Experimentally, AlAs (zincblende, F-43m) has a bulk modulus of 77 GPa. Within GFN1-xTB (tight binding), SC16 AlAs is found to have a bulk modulus B_0 of 67 GPa.

Within r2SCAN, Li₂AgVO₄ (P6̄m2) is found to have an electronic density of states near the Fermi level (within about 0.2 eV) of 0.189 states/eV per atom.

Experimentally, TaCo2 (Fd-3m) has a volume of 12.59 Å³/atom (diffraction). Within CHGNet 0.3.0 (machine-learned potential), C15 TaCo₂ (Fd3̄m) is found to have a volume of 12.7 Å^3/atom.

Within rVV10, Hg₃S₂Te (C2) (ε_biax = +3.6% in the (100) plane, all other strains zero) is found to have a calculated energy band gap of 0.63 eV.

In the lab, unstrained SrTiO3 (cubic perovskite, Pm-3m) shows a smallest direct gap of 3.77 eV (single crystal, 300 K, spectroscopic ellipsometry). Within r2SCAN, cubic SrTiO₃ (ε_biax = +1.5% in the (111) plane, all other strains zero) is found to have a calculated smallest valence-to-conduction band gap at the same k-point of 2.534 eV.

AgFeTi₂F₁₁ (C2/m) was studied in PBE+U, where its net magnetization equals 0.27 Bohr magnetons per atom.

GaAlPSb (Pmm2) was studied in PBE0 (remark: doubtful: the step to a band edge, which was taken from another method's bands, may not hold here), where its calculated smallest valence-to-conduction band gap at the same k-point equals 1.612 eV.

As measured, La2WO6 (Pmn21) has a volume of 15.04 Å³/atom (298 K, diffraction). La₂WO₆ (R3̄) was studied in PET-OMat-S (machine-learned potential), where its volume equals 20.8 Å^3/atom.

ordered Si₀.₅Sn₀.₅ (P3m1) was studied in rSCAN, where its electronic density of states near the Fermi level (within about 0.2 eV) equals 0.146 states/eV per atom.

Within PBEsol, CuAu-ordered Al₀.₅Ga₀.₅N (P4̄m2) (ε_biax = -2% in the (001) plane) is found to have a minimum optical phonon frequency ω_min at the Γ point (imaginary modes negative) of 245.3 cm^-1.

Within rev-vdW-DF2, WHfS₄ (P3m1) is found to have a theoretical density of 6.780 g/cm^3, an avg. NN distance r_NN of 2.482 Å, a length of lattice vector a of 3.430 Å, a c-axis lattice parameter of 11.79 Å and an average distance from the S site to its 3 nearest neighbors of 2.482 Å.

La2IrIn8 (P4/mmm) was studied in vdW-DF-cx, where its electronic density of states near the Fermi level (within about 0.4 eV) equals 0.399 states/eV per atom.